We ran PBEsol on monoclinic MgS<sub>6</sub>Ta<sub>2</sub> (C2/m) and found that its minimum optical phonon frequency ω<sub>min</sub> at the Γ point (imaginary modes negative) is 50.31 1/cm, its orientationally averaged electronic relative permittivity ε<sub>r</sub>,∞ is 7.030 and its isotropically averaged refractive index n(λ → ∞) is 2.651. We ran PBEsol on tetragonal Ag<sub>2</sub>CdGeS<sub>4</sub> (I-4) ((001) biaxial strain, ε<sub>∥</sub> = +2.25%, ε<sub>⊥</sub> = 0) (remark: without LO-TO splitting) and found that its ω<sub>max</sub>(Γ) is 337 1/cm. When orthorhombic CuTa<sub>3</sub> (Cmmm) is calculated with r2SCAN, the theoretical density is 15.21 g/cc, the mean nearest-neighbour (NN) spacing is 2.705 Å, the unit-cell edge length a is 3.477 Å, the lattice parameter b is 4.335 Å, the lattice parameter c is 8.783 Å and the mean distance between the tantalum site and the 14 closest atoms is 2.995 Å. We ran HSE06 on hexagonal CSi (P-6m2) (-3% [0001] uniaxial strain, lateral dimensions fixed) and found that its calculated VBM–CBM gap is 2.47 eV. Measurements on unstrained CSi (4H, P63mc) find a band gap of 3.26 eV (300 K). We ran LDA on Bi2RuAlO6 (R-3) (remark: doubtful: it includes the strain energy of another functional's geometry) and found that its ΔH<sub>f</sub> is -1.86 eV per atom. When tetragonal Cu<sub>2</sub>I<sub>4</sub>Zn (I-42m) (uniaxial [100] strain of -1%) is calculated with r2SCAN, the calculated VBM–CBM gap is 2.11 eV. Experiment gives Cu2I4Zn (I-42m) a band gap of 3.1 eV (film, optical absorption). We ran HISS on Na2BaSrAs2 (P-4m2) and found that its atomic volume is 33.0 Å3/atom. When rhombohedral CrInO<sub>2</sub> (R-3m) (+0.5% equibiaxial strain in (11-20)) is calculated with r2SCAN, the lattice parameter c is 19.59 Å, the theoretical density is 6.472 g/cc, the mean nearest-neighbour (NN) spacing is 2.067 Å, the shortest In nearest-neighbour distance is 2.263 Å, the longest In–neighbour distance in the first coordination sphere is 2.263 Å and the strain perpendicular to the (11-20) plane is -0.281 %. We ran PET-OMat-S (machine-learned potential) on monoclinic NiV<sub>5</sub> (P2/m) (+1.5% equibiaxial strain in (001)) and found that its atomic volume is 13.1 Å3/atom. When SiSeO (I212121) is calculated with r2SCAN, the ΔH<sub>f</sub> is -1.63 eV per atom. We ran r2SCAN on triclinic ordered CdSi<sub>1.5</sub>Ge<sub>0.5</sub>O<sub>5</sub> (P-1) and found that its CBM effective mass is 0.36 m_e. When BiNbO4 (Cmc21) (-1% biaxial strain in the (001) plane) is calculated with PBEsol, the ε<sub>s</sub> is 102.3. In the lab, unstrained BiNbO4 (Pnna) shows a static permittivity of 41 (ceramic, sintered at 920 C with ZnO-B2O3 aid, microwave frequency). We ran PBEsol on rhombohedral ordered Hg<sub>0.6</sub>Zn<sub>0.4</sub>Se (R3m) and found that its minimum optical phonon frequency ω<sub>min</sub> at the Γ point (imaginary modes negative) is 18.75 1/cm. We ran PBEsol on rhombohedral AuIr<sub>2</sub>Sc<sub>4</sub> (R-3m) and found that its minimum optical phonon frequency ω<sub>min</sub> at the Γ point (imaginary modes negative) is 82.57 1/cm, its phonon-limited basal-plane resistivity at 300 K is 17.22 μΩ cm, its c-axis electron-phonon resistivity at 300 K is 18.87 μΩ cm, its electron-phonon coupling constant λ is 0.226 and its electron mean free path (EMFP) at 300 K is 9.571 nm. We ran AM05 on monoclinic ordered Hg<sub>0.25</sub>Zn<sub>0.5</sub>Cd<sub>0.25</sub>S<sub>0.25</sub>Se<sub>0.75</sub> (Cm) and found that its calculated minimum direct band gap is 0.377 eV. When trigonal Li<sub>2</sub>S<sub>2</sub>Sr (P-3m1) is calculated with PBEsol, the CBM effective mass is 0.66 m_e.